Computed values

| compound | symmetry | system | theory | remark | result | observed |
|---|---|---|---|---|---|---|
| TaRu2Al | P4/mmm | Sn substituting for Al, 1 in 8 | DFT-PBE | doubtful | density of states within about 0.4 eV of the Fermi level 0.342 states/eV per atom | - |
| LaRhSi3 | I4mm | Ga substituting for Si (5-fold site), 1 in 15 | DFT-r2SCAN | doubtful: the average over energy may be far from the value at the Fermi level itself, and can even change the other way | density of states within about 0.4 eV of the Fermi level 0.309 states/eV per atom | - |
| ZrRuP | #157 | - | SCAN | - | density of states within about 0.4 eV of the Fermi level 0.473 states/eV per atom | - |
| 6R-TaS2 | R3m | neutral Ta vacancy (site 1 of 2), 24-atom cell | r2SCAN+rVV10 | - | density of states within about 0.4 eV of the Fermi level 0.485 states/eV per atom | - |
| TaMo3S8 | #187 | neutral Ta on the Mo site (site 1 of 2), supercell of 36 atoms | PBE+D3(BJ) | - | density of states within about 0.4 eV of the Fermi level 0.254 states/eV per atom | - |
| VW2N3 | #38 | neutral W vacancy defect (site 1 of 2), supercell of 30 atoms | DFT-PBE | - | density of states within about 0.4 eV of the Fermi level 0.338 states/eV per atom | - |
| PbGe7 | #156 | neutral Ge self-interstitial, supercell of 32 atoms | DFT-PBEsol | - | density of states within about 0.4 eV of the Fermi level 0.206 states/eV per atom | - |
| cattierite (CoS2) | - | - | AM05 | - | density of states within about 0.4 eV of the Fermi level 0.752 states/eV per atom; spin polarisation near the Fermi level 2.44 %; largest spin moment on one atom 0.177 μB | ordered moment = 0.9 μB (pyrite, for Co, 2 K) |